Simulation summary

1. C2Cl4N3P (Cmcm, orthorhombic), at 1 GPa: DFT (LDA) volume 16.9 Å³ per atom
2. silver gold sulfide (Ag3AuS6) (P1, triclinic): DFT-r2SCAN volume 20.9 Å³ per atom
3. Hg6TeSe5 (P1, triclinic): PET-OMat-S (machine-learned potential) volume 30.3 Å³ per atom
4. indium gallium arsenide (In4GaAs5) (I-4, tetragonal): HISS volume 26.7 Å³ per atom
5. intermetallic SrPdCu4 (P-6m2, hexagonal): PET-MAD-S 1.6 (machine-learned potential) volume 16.2 Å³ per atom
6. GeH2 (Pnma, orthorhombic): DFT-r2SCAN (remark: doubtful: it relaxed to a cell whose proportions differ from the given one's by over 8%) volume 13.1 Å³ per atom
7. NpOSe (P4/nmm, tetragonal), under uniaxial strain of +2.4% in the [100] direction: DFT-PBEsol volume 16.8 Å³ per atom [measured: unstrained NpOSe (P4/nmm): volume 17.31 Å³/atom (100 K, diffraction)]
8. In5SbSe9 (P31m): r²SCAN+D3(BJ) volume 26.1 Å³ per atom
9. La8Sb3As2S3 (C2/m), +0.5% uniaxial strain along [001]: DFT-r2SCAN volume 30.5 Å³ per atom
10. lithium cadmium nitride (Li4CdN2) (C2/m, monoclinic), biaxial ε∥ = -1.2%, (0001) plane: DFT (LDA) volume 10.4 Å³ per atom
11. intermetallic MnCoPt2Ni2 (P2/m, monoclinic): DFT-r2SCAN volume 12.9 Å³ per atom
12. strontium calcium nickel oxide (SrCaNi2O4) (I4/mmm, tetragonal): DFT-r2SCAN volume 12.2 Å³ per atom